DFT-PBE run on NbVO5 (No. 9) finished: formation enthalpy = -2.5 eV/atom
DFT-PBEsol run on RhCuF8 (No. 44), (100) surface, thickness t = 6.2 Å finished: work function = 8.4 eV
DFT (LDA) run on Ga2AlAs3 (No. 186), Zn_Ga (site 2 of 2), 1 out of 12 (remark: doubtful: it includes the strain energy of another functional's geometry) finished: ΔE_sub = 0.7 eV
EAM (force field) run on WMo3 (No. 65), (010) surface, thickness t = 4.5 Å finished: γ_surf = 2.3 J/m2
AM05 run on Sn3PbSe4 (No. 221) finished: ΔH_mix relative to PbSe (Fm-3m) and SnSe (Fm-3m) = 6.083 meV atom⁻¹
DFT-PBE run on nickel trialuminide (NiAl3) (No. 166), (11-20) surface, thickness t = 8.6 Å finished: work function = 4.2 eV
DFT (LDA) run on grattarolaite (Fe3PO7), neutral V_O (3-fold site), relative to the pure elements, supercell of 33 atoms (remark: not the ground state; doubtful: it includes the strain energy of another functional's geometry) finished: formation enthalpy = 3.3 eV
DFT-PBE run on HfVSi4 (No. 38), (010) surface, thickness t = 8.9 Å finished: γ_surf = 1.6 J/m2
DFT-PBE run on HfZr2N3 (No. 139), (001) surface, thickness t = 13.7 Å finished: D(E) averaged from about 0.2 eV below to about 0.2 eV above EF = 0.338 states/eV per atom
DFT-r2SCAN run on Th2Al (No. 140), (101) surface, thickness t = 6.7 Å finished: γ_surf = 1.3 J/m2
DFT-PBE run on Rh2CdGe3 (Fmm2) finished: formation enthalpy = -0.2 eV/atom
PET-MAD-S 1.6 (machine-learned potential) run on ZrSeTe (No. 160), two-dimensional (2D) nanosheet, 1 monolayer (remark: doubtful: it includes the strain energy of another functional's geometry) finished: formation enthalpy = -1.2 eV/atom
rev-vdW-DF2 run on MoSeTe (No. 164), neutral V_Se, +1.2% biaxial strain in the (0001) plane of the ordered structure, 24-atom supercell finished: average displacement of first-nearest-neighbor atoms away from the defect site = -0.025 angstrom, maximum atomic displacement in the host lattice = 0.043 angstrom
DFT (LDA) run on SnGe2Te3 (No. 8), (010) surface, thickness t = 8.6 Å finished: theoretical lowest direct band-gap energy E_dir = 0.777 eV
DFT-PBE run on ScNbAlGaSb2 (No. 8) finished: D(E) averaged from about 0.4 eV below to about 0.4 eV above EF = 0.424 states/eV per atom
PET-OMAD-S (machine-learned potential) run on CaPbS2 (R-3m) finished: formation enthalpy = -1.4 eV/atom
DFT-r2SCAN run on LaPtIn (No. 189), (10-10) surface, thickness t = 13.2 Å finished: D(E) averaged from about 0.2 eV below to about 0.2 eV above EF = 0.743 states/eV per atom
SevenNet-l3i5 (machine-learned potential) run on Pb2SeTe (P4/mmm) finished: cell volume per atom = 33 A^3/atom
DFT-PBE run on AuCdSn2 (No. 164), (10-10) surface, thickness t = 7.8 Å finished: D(E) averaged from about 0.2 eV below to about 0.2 eV above EF = 0.374 states/eV per atom
DFT-PBEsol run on PtPdNi2Si3Ge (No. 6) finished: D(E) averaged from about 0.4 eV below to about 0.4 eV above EF = 0.309 states/eV per atom, ΔH_mix relative to PtPdNi2Ge4 (Pm) and PtPdNi2Si4 (Pm) = 1.996 meV atom⁻¹
HSE06@PBE run on BiSb3Se4Te2, neutral Se vacancy (site 3 of 4) in a sheet, 20-atom cell finished: E_vac − E_CBM = 4.3 eV
MACE-MPA-0+D3(BJ) (machine-learned potential) run on HZO (HfZrO4) (No. 7), neutral Hf_Zr, relative to the pure elements, supercell of 24 atoms finished: formation enthalpy = -0.6 eV
DFT-PBE run on PtPdGeSi (No. 11), (010) surface, thickness t = 3.6 Å finished: avg. NN distance rNN = 2.436 angstrom, separation of the film's two opposite outermost atomic planes = 2.953 angstrom, min. internuclear distance = 2.394 angstrom
DFT-PBE run on rock-salt rubidium fluoride (No. 225), (001) surface, thickness t = 17.2 Å finished: γ_surf = 0.1 J/m2
DFT-PBEsol run on niobium phosphide (NbP) (No. 109) (remark: doubtful) finished: stiffness matrix element C44 = 87.50 GPa, Poisson's ratio (Hill) = 0.280, longitudinal wave velocity of the polycrystalline aggregate = 7.186 km/s, aggregate shear-wave velocity VS = 3.970 km/s, Debye temperature from elastic constants = 527.6 K; vs experimental value: C44 = 109 GPa (tetragonal non-centrosymmetric, single crystal, 77 K, ultrasound pulse-echo)
DFT-PBE run on WMoAl10 (P312), Sn substituting for Al (site 5 of 5), 1 in 30 finished: ΔE_sub = 1.1 eV
DFT-PBEsol run on Pt3Sn (No. 65), Bi_Sn, doped at 1 in 8, biaxially strained by -1.5% in the (110) plane finished: lattice parameter a = 5.581 angstrom, b-axis length = 5.826 angstrom, lattice constant c = 3.946 angstrom, avg. dopant–NN distance (12 neighbors) = 2.874 angstrom, volume change per atom = 0.950 %
SevenNet-0 (machine-learned potential) run on YGaAlN3 (Cm) finished: cell volume per atom = 14 A^3/atom
DFT-PBEsol run on Cd2Zn3S4Se (No. 160), (11-20) surface, thickness t = 4.0 Å finished: E_vac − E_CBM = 3.7 eV
DFT-PBEsol run on TaNb3C4 (No. 25) finished: lattice parameter a = 3.121 angstrom, b-axis length = 10.67 angstrom, lattice constant c = 5.406 angstrom
SCAN run on α-TiNI (Pmmn), sheet, 2 layers finished: VBM depth below vacuum = 5.4 eV
DFT (LDA) run on HfSSe (No. 8) finished: theoretical electronic band gap = 0.6 eV